formula, symmetry, system, expt., theory, remark, result
As1 Mg2 P7, No. 1, uniaxial [001] strain of -2%, -, HSE, -, volume 19.8 Å³/atom
Sc2PdSi2, C2/m, -, -, HSE, "doubtful: the average over energy may be far from the value at the Fermi level itself, and can even change the other way", density of states within about 0.2 eV of the Fermi level 0.539 states/eV per atom
Co2PtAl3 intermetallic, No. 123, -, -, rev-vdW-DF2, -, volume 12.5 Å³/atom
cesium thallium chloride (Cs2TlCl5), No. 107, uniaxial [110] strain of +1.5%, unstrained Cs2TlCl5 (Pnma): volume = 32.49 Å³/atom (diffraction), GGA-PBEsol, -, volume 35.8 Å³/atom
Ge1 Ni1 O3, No. 155, -, -, r²SCAN, -, elastic constant C44 106.8 GPa; largest spin moment on one atom 1.666 μB; Poisson's ratio (Hill average) 0.289; longitudinal speed of sound in a polycrystal 7.726 km/s; transverse speed of sound in a polycrystal 4.207 km/s; elastic Debye temperature 659.7 K
Ir3Mg4 intermetallic, No. 166, -, -, MGGAC, -, density of states within about 0.2 eV of the Fermi level 0.724 states/eV per atom
scandium gold silicide (Sc3Au2Si4), No. 12, -, -, SevenNet-l3i5 (machine-learned potential), -, bulk modulus 95 GPa
ZrRuMnAl intermetallic, No. 216, uniaxial [001] strain of -1.6%, -, DFT-LDA, -, magnetic moment 0.47 μB/atom
C6H3I3, No. 19, pressurized to 6 GPa, -, mTASK, -, hole mass (harmonic mean over directions) 1.043 m_e
rubidium sodium silver oxide (RbNa2AgO2), No. 139, -, -, HSE, -, computed smallest direct gap 3.604 eV
FeCu2Co2Pt4 intermetallic, No. 8, -, -, r²SCAN, -, volume 13.4 Å³/atom
Ti5IrGa2 intermetallic, No. 139, -, -, vdW-DF-C09, -, density of states within about 0.2 eV of the Fermi level 0.660 states/eV per atom
cesium yttrium fluoride (CsY2F7), No. 65, -, -, TPSSh, -, computed smallest direct gap 8.465 eV
Li7Cu intermetallic, No. 47, -, -, MS2, -, density of states within about 0.2 eV of the Fermi level 0.397 states/eV per atom
Ge1 S1 Sn1 Te1, No. 160, [11-20]–[0001] shear strain: +5.4%, -, GGA-PBEsol, -, energy relative to the unstrained cell 8.867 meV/atom; shear stress 2.155 GPa
Ag2ZnAlTe4, Ama2, -, -, r²SCAN, -, formation energy -0.32 eV/atom